DFT results

## ordered Zr0.5Ti0.5O2 (#31)
rigid-ion Morse (force field) results
atomic volume: 19.3 Å³/atom

## Zn3InAlO6 (#160), neutral O vacancy defect (Vac(O)) (site 6 of 6), 33-atom cell
HSE06@PBE results
computed max. energy gap near E_F: 1.935 eV
computed E_LUMO − E_HOMO: 1.935 eV

## Ga6PAs5 (#156), neutral As vacancy defect (Vac(As)) (site 2 of 5), 36-atom cell, from the pure elements
SevenNet-l3i5 (machine-learned potential) results
formation enthalpy: 2.48 eV

## Ag2Al3 (C2/m), (001) surface, 10.0 Å film
DFT-PBE results
surface energy σ: 0.90 J/m2

## KAlGeO4 (P63)
DFT-PBE results
hole conductivity effective mass (directional harmonic mean): 2.377 m₀
frequency of the highest optical mode at Γ in the computed cell: 971.4 cm^-1

## FeScInS4 (#74)
DFT-PBEsol results
remark: doubtful: it includes the strain energy of another functional's geometry
mixing energy relative to FeIn2S4 and FeSc2S4 in the Fd-3m structure: 19.31 meV per atom

## Pt2AuAg (#12)
PET-OMAD-S (machine-learned potential) results
Voigt–Reuss–Hill shear modulus: 49.79 GPa
Hill Young's modulus E_H: 137.8 GPa
Poisson's ratio from the Hill-averaged bulk and shear moduli: 0.384
polycrystalline longitudinal sound velocity: 3.806 km s⁻¹
v_t (polycrystal): 1.650 km s⁻¹
Θ_D (elastic): 221.2 K

## MgSn2GeO4 (Pm), sheet, 2 layers
rVV10 results
remark: doubtful
EA: 2.93 eV

## nickel monosilicide (NiSi) (#59), (010) slab, 14.7 Å film
DFT (LDA) results
work function: 5.05 eV
lab value: NiSi (Pnma): work function = 4.84 eV

## HgLiTe(100) surface (#62), 11.8 Å film
DFT-PBEsol results
remark: doubtful: the cells may differ in a second way, such as a distortion that only some of them made, so their differences needn't come from the stated change
work function: 4.68 eV

## ordered GeS0.5Se0.5 (#26), 2D slab, 2 layers
rev-vdW-DF2 results
computed smallest direct gap: 1.276 eV
lab value: bulk GeS0.5Se0.5 (alloy, Pnma): smallest direct gap = 1.38 eV (polarised absorption and photoreflectance)

## BiSc3Se2Te3S, neutral Sc vacancy (next to 3 Se and 3 Te) in a sheet, 20-atom cell
DFT-PBE results
remark: doubtful
work function: 6.13 eV